According to DD-r2SCANH, Rb6OTe2 [Fm-3m] has a computed smallest valence-to-conduction band gap at the same k-point of 3.082 eV.

At the HSE06 level, SnInLi6 [P-6m2, no. 187] (in the Mg6InSn lattice) shows a computed band gap Eg of 0.00 eV.

According to r²SCAN, GaCuZr4C2 [P-6m2, no. 187] has a ρ of 6.590 g/cm^3, a mean nearest-neighbor separation of 2.449 Å, a cell parameter a of 3.330 Å, a cell length c of 13.70 Å and a mean distance d_avg of the 3 nearest atoms from the Zr site of 2.314 Å.

According to PBEsol, Ag5ScSi [P4/mmm, no. 123] has a lowest ω_opt(Γ) (< 0 if imaginary) of 78.74 cm⁻¹, a phonon contribution to the basal-plane electrical resistivity at 300 K of 17.07 μΩ·cm, a phonon contribution to the c-axis resistivity at 300 K of 20.30 μΩ·cm, an e-ph coupling constant of 0.424 and an electronic mean free path at T = 300 K of 6.628 nm.

According to HSE06, Zn4SnSiO8 [I-4] has a computed band gap Eg of 3.62 eV.

At the AK13 level, delafossite CuScO2 [R-3m, no. 166] (uniaxial [0001] strain of -2.4%) shows a computed band gap Eg of 2.72 eV. Experimentally, unstrained CuScO2 (3-layer polytype, R-3m) has an optical gap of 3.88 eV (powder, UV-vis absorption spectra).

At the rev-vdW-DF2 level, In3Pd3Pt3Sc2Zr [Imm2, no. 44] shows a density of states within about 0.4 eV of the Fermi energy of 0.528 states/eV per atom.

At the MACE-MPA-0 (machine-learned potential) level, Ta3V2 [R-3m, no. 166] shows an enthalpy of formation of 0.04 eV atom⁻¹.

According to r²SCAN, AgKC2 [P4/mmm, no. 123] ((110) biaxial strain, ε = -0.75%) has a lowest ω_opt(Γ) (< 0 if imaginary) of 64.19 cm⁻¹.

At the r²SCAN level, Cs2NaInI4 [P2/m] shows an average volume per atom of 47.9 Å3/atom.

At the LDA level, Cd3SSeTe [Imm2, no. 44] shows an electron effective mass of 0.05 m0.

According to LDA, ZrVBr6 [P-31m] (at 3 GPa) has a maximum spin magnetic moment on a single atom of 2.137 Bohr magnetons.